Within PBEsol, Ge1 O8 Si1 Zn4 (#156) is found to have a mean atomic volume of 10.9 Å³/atom.
lithium metaborate (#122) (-1.5% [001] uniaxial strain) was studied in PBEsol, where its mean atomic volume equals 7.1 Å³/atom. Measurements on unstrained LiBO2 (P21/c) find a volume of 9.26 Å³/atom (diffraction).
Within MACE-MPA-0 (machine-learned potential), Ga2 N1 P1 (#156) ((0001) biaxial strain, ε_∥ = -1.5%, ε_⊥ = 0) is found to have a total energy per atom referenced to zero strain of 3.486 meV/atom and an average in-plane stress (σ_xx + σ_yy)/2 (tensile > 0) of -2.345 GPa.
C5 Si5 Sn1 Zr1 (#8) was studied in MACE-MPA-0 (machine-learned potential) (remark: without LO-TO splitting), where its ω_max(Γ) equals 766 1/cm.